Simulation summary

- PbFe₂O₄ in Ama2: r2SCAN+U bulk modulus 61 GPa
- Y₃C₁₂Se₂ in P3̄m1: DFT-PBEsol resistivity at 300 K of a square wire 8 nm wide 55.1 μΩ cm
- CeBiNTe₂ (001) in P4/nmm: DFT (r2SCAN) surface energy 0.09 J/m2
- TlGdTi₂O₆ in Pmc2₁: HSE06, on the structure from r2SCAN, of the electrons alone, at long wavelengths birefringence in HSE06 0.093, refractive index in HSE06 2.389
- KCuF₃ in I4/mcm, temperature: 300: Boltzmann equation in PET-MAD, on a structure that the potential relaxed and DFT didn't mean lattice thermal conductivity at 300 K by the Boltzmann equation in a learned potential 2.88 W/(m K), lattice thermal conductivity in its best direction at 300 K by the Boltzmann equation in a learned potential 3.30 W/(m K), lattice thermal conductivity in its worst direction at 300 K by the Boltzmann equation in a learned potential 2.67 W/(m K), ratio of the best direction's lattice thermal conductivity to the worst's at 300 K by the Boltzmann equation in a learned potential 1.24, mean lattice thermal conductivity with one isotope of each element at 300 K by the Boltzmann equation in a learned potential 2.88 W/(m K), mean width of the phonons, as a share of their frequency, at 300 K by the Boltzmann equation in a learned potential 5.53 %
- B₃ON₂H in Cm: r2SCAN+rVV10 density 1.93 g/cm³, energy above competing phases 68 meV/atom, cohesive energy 6.18 eV/atom
- Rb₃Cu₇O₅ in P6̄2c: r2SCAN+U calculated band gap 1.14 eV
- BaSnSeS2 in Pnma: HSE06+D3 calculated least direct gap 1.47 eV, calculated band gap with spin-orbit coupling 1.34 eV, density 5.41 g/cm³, energy above competing phases 18 meV/atom
- Tl₂Hg₄AlBr₃Cl₆ in P1: HSEsol volume 31.9 Å³/atom
- MgGa2Se4 in R-3m: r2SCAN+rVV10 calculated band gap 0.79 eV; vs measured: band gap = 2.2 eV (290 K, optical absorption)
- HfTa₄WGa₄ in P4/m: r2SCAN+rVV10 energy of formation -0.32 eV/atom
- Zr₃SiO₈ in I4̄2m: DFT (r2SCAN) shear modulus 40 GPa, Young's modulus 114 GPa
- LiBe₅NOF₁₂ (100) in C2: r2SCAN+D3 surface energy 0.29 J/m2
- YSbO₄ in C2/c: G0W0 with the Bethe-Salpeter equation (from r2SCAN) (remark: estimated for the indirect exciton, with the direct one at 4.43 eV) calculated optical gap by G0W0 and the Bethe-Salpeter equation 4.32 eV
- Te8Se in C2, (101) surface: DFT (r2SCAN) ionization energy 4.96 eV
- C2Te in R-3m: r2SCAN+rVV10 volume 18.5 Å³/atom
- K₄Zn₇Sn₆Sb₁₀ in R3c: hybrid DFT (HSE06) calculated least direct gap 0.96 eV, calculated band gap with spin-orbit coupling 0.50 eV, density 5.07 g/cm³, energy above competing phases 31 meV/atom
- ZrNbGe in I4/mmm: linear response in r2SCAN electron-phonon coupling λ in r2SCAN 0.35
- shandite-type Co₃InSnS₂: AMSET without the carriers' screening of phonons (r2SCAN's bands fitted to HSE06's, with spin-orbit coupling) mobility of electrons at 300 K by AMSET 17 cm²/(V s), peak power factor with electrons at 300 K by AMSET 50.8 μW/(cm K²), Seebeck coefficient with 10¹⁹ electrons per cm³ at 300 K by AMSET -523 μV/K, peak figure of merit with electrons at 300 K for an assumed lattice 0.84, mobility of electrons at 300 K by AMSET along the second-best axis 11 cm²/(V s), rate at which polar phonons scatter electrons in the pure crystal at 300 K 49.0 per ps
- Ca₃YCuSi₇ in P6̄m2: DFT (r2SCAN) volume 19.7 Å³/atom
- LiCuSb in P4/nmm: DFT (r2SCAN) volume 18.0 Å³/atom
- ZrAuTl in F4̄3m, temperature: 300: DFT (r2SCAN) lattice thermal conductivity in its best direction at 300 K by the Boltzmann equation in r2SCAN 8.94 W/(m K), mean lattice thermal conductivity with one isotope of each element at 300 K by the Boltzmann equation in r2SCAN 8.97 W/(m K), share of the heat-carrying phonons' scattering that is by four-phonon collisions at 300 K by the Boltzmann equation in r2SCAN 7.0 %, free path beyond which half of the heat is carried at 300 K by the Boltzmann equation in r2SCAN 161.6 nm, lattice thermal conductivity along a at 300 K by the Boltzmann equation in r2SCAN 8.94 W/(m K), lattice thermal conductivity along b at 300 K by the Boltzmann equation in r2SCAN 8.94 W/(m K)
- BaGa₂SnO₆ in C2/m, temperature: 300: hybrid DFT (HSE06) lattice thermal conductivity in its best direction at 300 K by the Boltzmann equation in HSE06 7.67 W/(m K), mean lattice thermal conductivity with one isotope of each element at 300 K by the Boltzmann equation in HSE06 5.98 W/(m K), share of the heat-carrying phonons' scattering that is by four-phonon collisions at 300 K by the Boltzmann equation in HSE06 5.9 %, free path beyond which half of the heat is carried at 300 K by the Boltzmann equation in HSE06 15.4 nm, lattice thermal conductivity along a at 300 K by the Boltzmann equation in HSE06 7.66 W/(m K), lattice thermal conductivity along b at 300 K by the Boltzmann equation in HSE06 6.02 W/(m K)
- Chevrel-phase LaMo₆S₈: DFT (r2SCAN) volume 18.8 Å³/atom
- LaGaAs₂ in Cmc2₁: DFT (r2SCAN) calculated least direct gap 0.78 eV
- YMn₂H₆ in F4̄3m: DFT (r2SCAN) net moment 0.00 μB/atom
- wurtzite BP: r2SCAN+rVV10 energy of formation -0.48 eV/atom; vs measured: BP (F-43m): formation enthalpy = -0.598 eV per atom (give or take 0.024, from β-rhombohedral boron and white phosphorus, at 298 K, by fluorine combustion calorimetry)
- ZnBe₃₁O₃₂ in P3m1: DFT (r2SCAN) density 3.18 g/cm³, energy above competing phases 14 meV/atom, cohesive energy 6.21 eV/atom
- Ba₅SrFe₄Ga₂Si₃O₂₁ in P2: r2SCAN+U energy above competing phases 31 meV/atom
- Li₃Mo₂N₄ in P6̄m2: DFT (r2SCAN) (remark: the magnetic order is undecided) net moment 0.02 μB/atom
- Zr₃Al₃C₅ in P6₃/mmc: DFT (r2SCAN) density 5.14 g/cm³, energy above competing phases -3 meV/atom, cohesive energy 6.68 eV/atom, states at Fermi level 0.08 per eV per atom; vs measured: density = 5.02 g/cm³ (ceramic)
- ZnGe₄Te₅ in P3m1: HSEsol volume 26.8 Å³/atom